Computed values

With PBEsol, we obtain for AgCuO4 (space group No. 38) a volume of 10.4 Å³/atom.
In experiments on RbVF3 (Pm-3m), the volume is 14.63 Å³/atom (diffraction). Calculations on RbVF3 (space group Pm-3m) with MACE-MPA-0 (machine-learned potential) yield a volume of 15.6 Å³/atom.
Calculations on CdZnTe2 (space group No. 156) with PBE yield a volume of 32.8 Å³/atom.
With PBEsol, we obtain for alpha-LiBi a volume of 23.1 Å³/atom.
Calculations on YLaAl2O6 (space group No. 164) with SevenNet-0+D3(BJ) (machine-learned potential) yield a volume of 12.7 Å³/atom.
With MACE-MPA-0 (machine-learned potential), we obtain for PtNiCu (space group No. 156) a volume of 13.1 Å³/atom.
Calculations on PtAgIr3 (space group No. 160) with LDA yield a volume of 14.5 Å³/atom.
Calculations on KBiHf2O6 (space group No. 121) with LAK yield a volume of 13.7 Å³/atom.